formula, symmetry, system, experiment, functional, remark, result
Hf2ZrNbO8, Pmm2, -1% axial strain in the [100] direction, -, DFT (PBE), doubtful, electronic DOS in a window of about ±0.4 eV centered on the Fermi energy 0.259 states/eV per atom
Li4CaN2, I41/amd, +2.4% biaxial strain in the (001) plane, -, PBE+D3(BJ), -, energy relative to the unstrained structure 6.720 meV atom⁻¹; direction-averaged in-plane stress σ_ip (positive for tension) 3.422 GPa
Pb2ZrTiO6, Amm2, "(001) in-plane biaxial strain of +4.5%, no out-of-plane cell relaxation", -, DFT (PBEsol), -, mean NN distance 2.027 angstrom; shortest bond length from Pb to its first coordination sphere 2.329 angstrom; longest center-to-vertex distance in the Pb coordination polyhedron 2.722 angstrom
As2Te2S, R3m, -, -, DFT-LDA, -, theoretical band gap 0.28 eV
kotulskite (PdTe), -, -, volume = 21.17 Å³/atom (diffraction), vdW-DF-C09, -, volume per atom 21.6 Å^3/atom
BiNbI8, C2/m, -, -, DFT (PBE), -, theoretical minimum direct energy gap 0.374 eV
TiRuAgAl, F-43m, -, -, DFT (PBEsol), -, theoretical band gap 0.00 eV
CSi7, I-42m, -, -, DFT (PBE), -, c13 70.93 GPa; c33 182.6 GPa; c44 91.75 GPa; Voigt-Reuss-Hill Poisson ratio ν_VRH 0.216; empirically estimated Vickers hardness 11.45 GPa; polycrystalline P-wave velocity 9.162 km s⁻¹
VSi3, Pm-3n, -, -, SevenNet-l3i5 (machine-learned potential), -, volume per atom 13.8 Å^3/atom
Hf4S7Se, P3m1, "(0001) biaxial strain, ε = -2.25%", -, DFT-LDA, -, electron effective mass m* 0.39 m_e
Cd5ZnSe6, C2/m, -, -, r2SCAN meta-GGA, -, mean first-shell distance at the Se site 2.804 angstrom
Pb2SnCd2Te5, R3m, -, -, PET-MAD-S 1.6 (machine-learned potential), -, compression modulus 42 GPa
In2FeF4, I4/mmm, -, -, r2SCAN+rVV10, -, electronic DOS in a window of about ±0.2 eV centered on the Fermi energy 0.549 states/eV per atom; near-E_F spin polarization -93.47 %; maximum site-projected spin moment 3.472 μ_B
monoclinic HfO2, P21/c, -1% axial strain in the [010] direction, -, DFT (PBE), -, longest center-to-vertex distance in the O coordination polyhedron 2.276 angstrom; mean lateral strain ε_lat 0.395 %
VNbO4, I-4m2, ferromagnetic, -, PBE+rVV10L, -, net magnetic moment μ 0.31 μB per atom
Cd4SeTe3, P3m1, "(0001) in-plane biaxial strain of +2%, no out-of-plane cell relaxation", -, RPBE, -, theoretical band gap 0.43 eV
RbAgO, P4/nmm, -, -, DFT (PBEsol), without LO-TO splitting, ω_max(Γ) 575 cm^-1
InAlSb2, P3m1, "(0001) biaxial strain, ε = -1%", -, DFT (PBEsol), -, perpendicular strain ε_⊥ along the (0001) normal 0.524 %
Al6P3As2Sb, C2, sheared by +3.6% between the [010] and [001] axes, -, GLLB-SC, -, electron effective mass m* 0.30 m_e
NbMn2Al, Fm-3m, "(001) biaxial strain, ε = -0.5%", -, DFT (PBE), -, volume per atom 13.4 Å^3/atom
ScLuAl2O6, P21/c, at p = 9 GPa, -, HSE06 hybrid DFT, -, theoretical minimum direct energy gap 5.000 eV
SnGeSe2, -, sheet, -, DFT (PBEsol), doubtful, electron affinity 3.36 eV
O2-type LiCoO2, -, "(0001) biaxial strain, ε = -0.75%", unstrained LiCoO2 (R-3m): volume = 8.06 Å³/atom (diffraction), MACE-MPA-0 (machine-learned potential), -, volume per atom 8.4 Å^3/atom
tetragonal spinel Mn3O4, -, -2.25% axial strain in the [001] direction, "unstrained Mn3O4 (hausmannite, I41/amd): ordered moment = 3.78 μB (for Mn, 29 K, tetrahedral A site)", DFT (PBE), not the ground state, "maximum site-projected spin moment 4.331 μ_B; energy relative to the unstrained structure 1.764 meV atom⁻¹; uniaxial stress (+ tensile, − compressive) -1.929 GPa"